Calculated properties

In3Ni2Ca3 in P-62m, #189, (0001) face, spin polarization neglected by r2SCAN → surface energy 0.88 J/m²
MgP2 in P4_12_12, #92 by HSE06 → computed band gap 2.15 eV
Cd7Cu16PbSi8S32 in Cm, #8, (100) face by r2SCAN → surface energy 0.24 J/m²
cubic perovskite strontium nickelate, (100) face by r2SCAN → surface energy 0.99 J/m²
skutterudite cobalt triarsenide by r2SCAN → electronic permittivity by r2SCAN 22.76 [measured: electronic permittivity = 26.25]
PtCuAsS2 in Cmc2_1, #36 by r2SCAN → density 7.55 g/cm³, cohesive energy 4.15 eV/atom, states at Fermi level 0.036 per eV per atom [measured: PtCuAsS2 (daomanite, Ama2): density = 7.57 g/cm³]
LaYO4 in P2_1/m, #11 by r2SCAN → formation energy -3.04 eV per atom
FeTb2C4 in Ibam, #72, (010) face by RPBE → adsorption energy of CO by RPBE -0.93 eV
Ti7Ta8PtC16 in P-1, (30-2) surface by r2SCAN → work function 3.91 eV
alpha-zinc metaphosphate in C2/c, #15 by r2SCAN → volume 11.4 Å³ per atom [measured: volume = 11.31 Å³/atom (diffraction)]
V4HgO10 in C2/m, #12 by r2SCAN (remark: the magnetic order is undecided) → net magnetic moment 0.07 μB per atom
ReGe53 in F-43m, #216 by r2SCAN → net magnetic moment 0.02 μB per atom
R-Nb2O5 in C2/m by G0W0 from r2SCAN (with r2SCAN's spin-orbit coupling added) → computed least direct gap by G0W0 with spin-orbit coupling 4.73 eV, computed excess of the least direct gap over the band gap by G0W0 with spin-orbit coupling 0.65 eV
Ba3ZrO5 in I4/mcm, (100) surface by r2SCAN+rVV10 (remark: about 1.8 eV more on a face of like energy; the crystal distorts in a learned potential) → semilocal electron affinity -0.98 eV, semilocal ionisation energy 2.09 eV
HfCa2O4 in Pbca, #61 by r2SCAN → density 5.57 g/cm³, energy above competing phases 37 meV/atom, cohesive energy 6.62 eV/atom
Na3MoCl6 (sodium hexachloromolybdate(III)) in P-31c, #163 by r2SCAN+U+rVV10 → formation energy -1.78 eV per atom